LDA predicts that a (11-20) slab of trigonal Si2CGe (#156) (8.6 Å thick film) (remark: doubtful: it includes the strain energy of another functional's geometry) has an E_surf of 0.55 J m⁻². PBE+D3(BJ) gives β-InSe (#194) a lattice parameter a of 4.028 Å, a cell length c of 16.73 Å, a ρ_calc of 5.475 g/cm^3, an average nearest-neighbor distance of 2.658 Å and an average interlayer distance d of 8.367 Å. When it is measured, a = 4, c = 16.62 Å (β, exfoliated flakes, X-ray diffraction) and the density is 5.55 g/cm³ (hexagonal). GGA-PBEsol predicts that a neutral O vacancy (site 2 of 6) in Ta3NbO10 (Amm2) (28-atom cell) (remark: doubtful: the cell, or its vacuum, may be too small for this result) has a calculated largest energy gap near the Fermi level of 2.117 eV and a calculated energy gap between occupied and unoccupied states of 0.382 eV. LDA predicts that P substituting for S (PS) in trigonal ordered MoS0.5Se1.5 (#156) (1/4 substitution) has a calculated largest energy gap near the Fermi level of 0.325 eV and a calculated energy gap between occupied and unoccupied states of 0.000 eV. GGA-PBEsol gives tetragonal ScV4N5 (#123) an average volume per atom of 15.0 A^3/atom. GGA-PBE gives a (110) slab of tetragonal ordered Sc0.5In0.5N (#123) (11.4 Å thick film) an ionization potential (IP) of 3.77 eV. PET-OMat-S (machine-learned potential) gives rhombohedral GdFe3 (#166) an E_f of 0.00 eV per atom. Experiment gives GdFe3 (R-3m) a formation enthalpy of -37.2 kJ/mol (at 298 K, by solution calorimetry). GGA-PBE predicts that a (010) slab of monoclinic ZrO2 (7.9 Å thick film) has a calculated band gap of 2.05 eV. Experimentally, bulk ZrO2 (P21/c) has a band gap of 5.5 eV.